First-principles data

| Compound | Symmetry | System | experiment | Functional | Remark | Result |
|---|---|---|---|---|---|---|
| Tl3V5O14 | No. 157 | - | - | r²SCAN+U+rVV10 | - | net magnetic moment 0.00 μB/atom |
| SrAu2Al2 | No. 129 | - | - | r²SCAN | - | density 8.38 g/cm³; energy above competing phases 8 meV/atom; cohesive energy 3.86 eV/atom; states at Fermi level 0.45 per eV per atom |
| Ga8Al7Ge2SiAs14(111) surface | No. 42 | - | - | r²SCAN | on the GaAl3As4 side of (111), N next to Al, H to As | barrier to splitting adsorbed NH3 in r2SCAN 1.25 eV; energy of NH3's fragments side by side in r2SCAN -0.54 eV; transition-state energy for splitting NH3 in r2SCAN -0.4 eV |
| CdAl2F8 | No. 86 | - | - | HSE | - | calculated band gap 7.56 eV |
| Rb2BaO2 | No. 164 | - | - | r²SCAN+rVV10 | - | shear modulus 13 GPa; Young's modulus 34 GPa |
| MgNi2Ge(001) surface | No. 62 | treated as non-magnetic | - | r²SCAN | - | surface energy 1.39 J/m2 |
| CsYIr4Ge4 | P4/mmm | - | - | r²SCAN+rVV10 | - | volume 20.9 Å³/atom |
| Zr3CS4 | No. 166 | - | - | r²SCAN | - | formation energy -1.51 eV/atom |
| cubic Ba2CaWO6 | - | - | - | HSE | - | formation energy -2.85 eV/atom |
| rutile-type MgH2 | - | - | - | HSE | - | calculated band gap 4.84 eV |
| PdZr8P4Se8 | No. 166 | - | - | r²SCAN | - | bulk modulus 68 GPa |
| NaMgAlH6 | P321 | - | - | r²SCAN | - | density 1.48 g/cm³; energy above competing phases 33 meV/atom; cohesive energy 2.46 eV/atom |
| LiMg6InS8 | Fm-3m | - | - | derived from HSE06, and from the study of doping limits (r²SCAN, against HSE06's band edges) | - | span between the two doping limits 1.09 eV |
| CuAl3 | P4/mmm | - | - | r²SCAN | - | formation energy -0.09 eV/atom |
| PbBi30TcSe40S8 | No. 1 | - | - | r²SCAN+rVV10 | - | volume 29.6 Å³/atom |
| BaLu2O4 | No. 62 | - | - | r²SCAN | - | shear modulus 71 GPa; Young's modulus 181 GPa |
| Ag3Ga2Te5(100) surface | No. 44 | slab: large | - | the study of adsorption in BEEF-vdW (on RPBE's structures) | - | spread of the adsorption energy of COOH over BEEF-vdW's ensemble 0.23 eV; spread of the adsorption energy of HCOO over BEEF-vdW's ensemble 0.20 eV; spread of the adsorption energy of COOH less that of HCOO over BEEF-vdW's ensemble 0.13 eV |
| Ni5BeGa2B2 | P4/mbm | (100) surface, slab: large | - | learned potential, on a structure that it relaxed and DFT didn't | - | adsorption energy of H by a learned potential, on a structure that it relaxed and DFT didn't -0.60 eV; adsorption energy of CO by a learned potential, on a structure that it relaxed and DFT didn't -1.22 eV; adsorption energy of H less that of CO by a learned potential, on a structure that it relaxed and DFT didn't 0.62 eV |
| TiCuGe(112) surface | No. 139 | slab: large | - | RPBE | - | adsorption energy of F by RPBE -1.22 eV |
| CsSrBr3 | No. 62 | - | - | an estimate of Ce³⁺'s light (r²SCAN+U ΔSCF and a learned potential's force constants) | - | estimated Stokes shift of Ce³⁺ 0.12 eV; estimated width of each of Ce³⁺'s two emission bands at 300 K 130 meV |
| Ba3(O2)4 | No. 139 | - | - | r²SCAN | - | shear modulus 22 GPa; Young's modulus 58 GPa |
| BiO | No. 12 | - | - | r²SCAN+rVV10 | - | calculated band gap 0.00 eV |
| PbBiAl2O5F | No. 84 | - | - | r²SCAN | - | formation energy -2.42 eV/atom |
| Ag2BeSiSe2S2 | No. 5 | - | - | HSE | - | calculated least direct gap 2.99 eV |
| Cs2CuAlCl5F | No. 2 | - | - | HSE | - | calculated least direct gap 4.88 eV; calculated band gap with spin-orbit coupling 4.78 eV; density 2.61 g/cm³; energy above competing phases 25 meV/atom |
| V2O(PO4) | I41/amd | - | - | r²SCAN | - | density 3.94 g/cm³; energy above competing phases -12 meV/atom; cohesive energy 5.91 eV/atom; states at Fermi level 0.13 per eV per atom |
| Ca3HfP2Se2(10-116) surface | No. 166 | - | - | the study of adsorption in HSE06+D4 (starting from r²SCAN+rVV10's structures) | - | adsorption energy of CO by HSE06+D4 -0.84 eV |
| Na6Zn3As4O16 | No. 220 | - | - | a learned potential, on a structure that the potential relaxed and DFT didn't | - | volume by a learned potential, on a structure that it relaxed and DFT didn't 15.02 Å³ per atom; formation energy by a learned potential, on a structure that it relaxed and DFT didn't -1.875 eV per atom; energy above rivals by a learned potential, on a structure that it relaxed and DFT didn't 11 meV per atom |
| α-MnAs | No. 194 | - | bulk modulus 28.8 GPa (single crystal, Reuss value from compliances measured by Dörfler and Bärner) | r²SCAN | - | bulk modulus 70 GPa |
| Na2Ag3MgTe4(01-11) surface | No. 164 | - | - | r²SCAN | - | work function 4.77 eV |
| Cd2RuCl6 | No. 58 | - | - | r²SCAN+rVV10 | - | density 4.48 g/cm³; energy above competing phases 76 meV/atom; cohesive energy 3.01 eV/atom |
| Ga2AlS4 | No. 166 | treated as non-magnetic | - | r²SCAN+rVV10 | - | calculated least direct gap 2.13 eV |